Computed values

DFT (PBEsol) predicts that GeSi₅ (C2/m, No. 12) has an a-axis lattice constant of 14.37 Å, a unit cell dimension b of 3.855 Å, a c-axis lattice parameter of 9.216 Å, a crystal density of 2.885 g/cm³, an average nearest-neighbor distance of 2.356 Å and a β (conventional cell) of 106.0 deg.
DFT (PBE) predicts that InAl2As3 (P3m1) has an atomic volume of 25.6 A^3/atom.
DFT (LDA) predicts that a free-standing 2D crystal of Ga₂Sb₃ScTe₉ has a ΔEf of -0.25 eV atom⁻¹.
DFT (PBEsol) gives ordered Sc₀.₁₂₅Ga₀.₁₂₅Al₀.₇₅N (C2/m, No. 12) (biaxially strained by -1.5% in the (100) plane) an atomic volume of 8.7 A^3/atom.
DFT (PBEsol) gives copper monochloride (Fm-3m, No. 225) (remark: doubtful) a vL (polycrystal) of 4.228 km s⁻¹, a vt (polycrystal) of 1.407 km s⁻¹ and a Debye temperature from elastic wave velocities of 190.8 K. When CuCl (sphalerite, F-43m) is measured, the Debye temperature is 240 K (300 K). When CuCl (zincblende, F-43m) is measured, the longitudinal speed of sound is 3.512 km/s (Hill average from single-crystal stiffnesses, ultrasonic pulse) and the transverse speed of sound is 1.456 km/s (Hill average from single-crystal stiffnesses, ultrasonic pulse).
DFT (r2SCAN) predicts that ordered W₀.₅Mo₀.₅Se₂ (P-6m2, No. 187) (remark: doubtful: it includes the strain energy of another functional's geometry) has a ΔEf of -0.68 eV atom⁻¹.
DFT (r2SCAN) predicts that Cr₃Ge (Pm-3m, No. 221) (remark: doubtful: it includes the strain energy of another functional's geometry) has a ΔEf of 0.35 eV atom⁻¹.
DFT (LDA) gives titanium(IV) oxide-II (Pbcn, No. 60) (biaxially strained by +2% in the (100) plane) a calculated band-gap energy of 2.41 eV. When TiO2 (Pbcn) is measured, the band gap is 3.18 eV (powder, nanostructure, valence-loss EELS and UV-VIS diffuse reflectance).
DFT (PBE) predicts that a sheet of As4Se3S3 (+1% uniaxial strain along a shortest lattice vector) has a hole eff. mass (directional harmonic avg.) of 0.552 m0.
r²SCAN+rVV10 gives ordered Hf₀.₅Ti₀.₅N (R3m, No. 160) (remark: doubtful: it includes the strain energy of another functional's geometry) a ΔEf of -1.73 eV atom⁻¹.
DFT (r2SCAN) predicts that hexagonal antiperovskite Ba₃NSb (P6₃/mmc, No. 194) has an atomic volume of 33.3 A^3/atom.
DFT (LDA) gives Cd5Hg3S7Se (R3m) (+3% uniaxial strain along [0001]) an energy relative to the unstrained structure of 4.440 meV atom⁻¹ and a uniaxial stress (tension positive) of 1.977 GPa.